r²SCAN run on CrNiB [No. 62] finished: largest atomic magnetic moment = 2.26 Bohr magnetons, magnetization = 0.00 T, spin polarization ratio at the Fermi energy (absolute value) = 0.0 %, energy advantage of parallel spin alignment over the best alternative arrangement = -219 meV per magnetic atom
GGA-PBEsol run on Li2CaRu3P3 [No. 129] finished: magnetic moment = 0.00 μB per atom
r²SCAN run on Be2VN3 [No. 164] finished: ρ_calc = 3.82 g/cm³, formation energy with respect to competing phases = 160 meV per atom, E_coh = 5.41 eV atom⁻¹, electronic density of states at the Fermi level N(E_F) = 0.07 per eV per atom
r²SCAN run on ZrRh6Si4 [No. 187] finished: computed band gap = 0.00 eV
GGA-PBE run on Al3CrO6 [R-3] finished: magnetic moment = 0.00 μB per atom
r²SCAN run on Co3Ga2Ge2 [No. 166] finished: magnetic moment = 0.00 μB per atom
HSE06+D3 run on Pt2SBr2 [No. 119] finished: ρ_calc = 9.15 g/cm³, formation energy with respect to competing phases = 570 meV per atom
G0W0 from r²SCAN run on MgZnS2 [No. 26] finished: computed difference between the direct and fundamental G0W0 band gaps without excitonic effects = 0.00 eV
HSE06 run on K2ZnTe2 [Imm2] finished: computed band gap = 1.30 eV [lab value: K2ZnTe2 (Ibam): band gap 3.0 eV (powder, optical)]
r²SCAN run on Sc2Hf5O13 [No. 1] finished: formation energy from the elements = -3.77 eV atom⁻¹
r²SCAN with spin-orbit coupling run on Zr2TiSe6 [No. 164] finished: r2SCAN spin splitting at the valence band maximum = 0.000 meV, Rashba parameter at the VBM (r2SCAN) = 0.00 eV Å, r²SCAN spin-splitting energy ΔE at the CBM = 0.000 meV, Rashba parameter at the conduction band minimum (r2SCAN) = 0.00 eV Å, valley splitting energy at the top of the valence band with the r2SCAN meta-GGA = 0.000 meV
DD-r²SCANH run on LiSiBO4 [C2221] finished: offset of the lowest direct gap above the band gap computed with DD-r²SCANH = 0.11 eV